First-principles data

When TaW$_{2}$Mo$_{3}$C$_{6}$ (P3m1) is calculated with DFT-PBE, the density of states N(E) averaged over approximately E$_{F}$ ± 0.4 eV is 0.290 states/eV per atom. When GeS2O6 (P21/c) is calculated with mBJ, the average electron effective mass is 0.68 m_e. We ran DFT-PBE on a 2D sheet of Sn$_{2}$PtS$_{4}$Se$_{2}$ (-1.6% in-plane biaxial strain) and found that its energy difference ΔE with respect to the unstrained lattice is 5.721 meV atom⁻¹ and its mean in-plane 2D stress (positive = tensile) is -1.486 N/m. We ran DFT (r2SCAN) on Y$_{2}$CdS$_{4}$ thiospinel (under biaxial strain of +1% in the (001) plane, other dimensions fixed) and found that its hole conductivity effective mass (directional harmonic mean) is 0.680 m_e, its energy difference ΔE with respect to the unstrained lattice is 2.309 meV atom⁻¹ and its average in-plane stress (tensile positive) is 1.421 GPa. When ordered ZnS$_{0.5}$Te$_{0.5}$ (P$\bar{4}$m2) ((001) in-plane biaxial strain of -1%) is calculated with GW (G0W0@PBE), the theoretical minimum direct band gap is 1.549 eV. When YGaAl$_{2}$N$_{4}$ (Pm) is calculated with DFT (r2SCAN), the ΔE$_{f}$ is -1.2 eV atom⁻¹. We ran DFT-PBEsol on A15 V$_{3}$Ga (Pm$\bar{3}$n) (16 GPa) and found that its volume per atom is 12 Å3/atom. We ran PET-MAD-S 1.6 (machine-learned potential) on orthorhombic NiGe (+0.8% [100] uniaxial strain) and found that its energy difference ΔE with respect to the unstrained lattice is 0.223 meV atom⁻¹ and its applied uniaxial stress (σ > 0 for tension) is 0.670 GPa. When HfTaNb$_{2}$N$_{4}$ (P2/m) is calculated with SCAN, the volume per atom is 11 Å3/atom. When Sr3AlAs3 (Cmce) (-1.5% uniaxial strain along [100]) is calculated with DFT-PBE, the volume per atom is 29 Å3/atom. In experiments on unstrained Sr3AlAs3 (Cmce), the volume is 28.48 Å³/atom (200 K, diffraction). We ran PBE+D3(BJ) on Nb2W2SSe7 (Pm) and found that its d$_{min}$(Se–first shell) is 2.531 angstrom and its longest Se–neighbour distance in the first coordination sphere is 2.602 angstrom. When Ag$_{2}$InScO$_{4}$ (P$\bar{3}$m1) ((0001) in-plane biaxial strain of +1%) is calculated with DFT-PBEsol, the energy difference ΔE with respect to the unstrained lattice is 1.572 meV atom⁻¹ and the average in-plane stress (tensile positive) is 2.091 GPa.